With HSE06+SOC, we obtain for RbScCr2O8 (space group C2/m, no. 12) a calculated widest gap near the Fermi level of 3.786 eV and a calculated gap between filled and empty levels of 3.786 eV.
Calculations on HfGeO4 (space group C2/c, no. 15) with HSE06 yield a calculated widest gap near the Fermi level of 6.181 eV and a calculated gap between filled and empty levels of 6.181 eV.
Calculations on neutral Kr in an interstitial position in BeZnTe2 (space group Pmc2_1, no. 26) (32-atom cell) with r2SCAN yield a calculated widest gap near the Fermi level of 1.830 eV and a calculated gap between filled and empty levels of 1.830 eV.
With r2SCAN, we obtain for a neutral vacant Se site (site 1 of 5) in Zn6Se5Te (space group Cm, no. 8) (36-atom cell) a calculated widest gap near the Fermi level of 1.727 eV and a calculated gap between filled and empty levels of 1.727 eV.
Calculations on YCu3Se3 (space group R-3, no. 148) with HSE06 yield a calculated widest gap near the Fermi level of 1.990 eV and a calculated gap between filled and empty levels of 1.990 eV. Experimentally, YCu3Se3 (trigonal, P-3) has a band gap of 0.88 eV (thermal gap from conductivity).
Calculations on a neutral Ag-on-Na antisite in NaAg2PS4 (space group I-42m) (32-atom cell) with r2SCAN+D3(BJ)-ATM yield a calculated widest gap near the Fermi level of 1.450 eV and a calculated gap between filled and empty levels of 1.450 eV.
Calculations on La substituting for Ba in BaO (space group P42/mnm) (1 in 16) with r2SCAN+D3(BJ) yield a calculated widest gap near the Fermi level of 1.870 eV and a calculated gap between filled and empty levels of 0.000 eV. Measurements on undoped BaO (Fm-3m) find a band gap of 4.2 eV (single crystal).
Calculations on a Mg-for-Se substitution (site 1 of 2) in ε-InSe (1 in 16) with DD-RSH-CAM yield a calculated widest gap near the Fermi level of 0.553 eV. Measurements on undoped InSe (P-6m2) find a band gap of 1.31 eV (4 K, near-band-edge photoluminescence peak).
With rMS-RPBEl, we obtain for a neutral P vacancy in Al7P2As5 (space group Imm2) (28-atom cell) a calculated widest gap near the Fermi level of 0.571 eV and a calculated gap between filled and empty levels of 0.259 eV.
With rev-vdW-DF2, we obtain for a neutral vacant Te site (site 1 of 3) in Ga4Al4Te3Se5 (space group P3m1, no. 156) (48-atom cell) a calculated widest gap near the Fermi level of 0.608 eV and a calculated gap between filled and empty levels of 0.608 eV.
Calculations on K2TeBr4I2 (space group C2/m, no. 12) with PBEsol yield a calculated widest gap near the Fermi level of 1.707 eV and a calculated gap between filled and empty levels of 1.707 eV.
With DD-RSH-CAM, we obtain for Sn substituting for B in Be2H4BNO3F2 (space group R3) (1 in 4) (remark: doubtful) a calculated widest gap near the Fermi level of 4.908 eV. Experimentally, undoped Be2H4BNO3F2 (R32) has an optical gap of 8.12 eV (UV absorption edge).
With HSE06, we obtain for Cd7S2Te5 (space group R3m, no. 160) a calculated widest gap near the Fermi level of 0.979 eV and a calculated gap between filled and empty levels of 0.979 eV.
With rSCAN, we obtain for a neutral Al-on-B antisite in GaAlBN3 (space group Cmc2_1, no. 36) (24-atom cell) a calculated widest gap near the Fermi level of 4.186 eV and a calculated gap between filled and empty levels of 4.186 eV.
With r2SCAN, we obtain for La substituting for Ba in Ba2BiI (space group R-3m) (1 in 14) a calculated widest gap near the Fermi level of 1.117 eV and a calculated gap between filled and empty levels of 0.000 eV.
Calculations on Cl substituting for Se (next to 1 In and 3 Zn) in Zn3InAlSe6 (space group R3) (1 in 18) with DD-RSH-CAM yield a calculated widest gap near the Fermi level of 1.488 eV, a calculated gap between filled and empty levels of 0.788 eV, a net spin moment of the cell of 1 μB and a largest spin moment on one atom of 0.298 μB.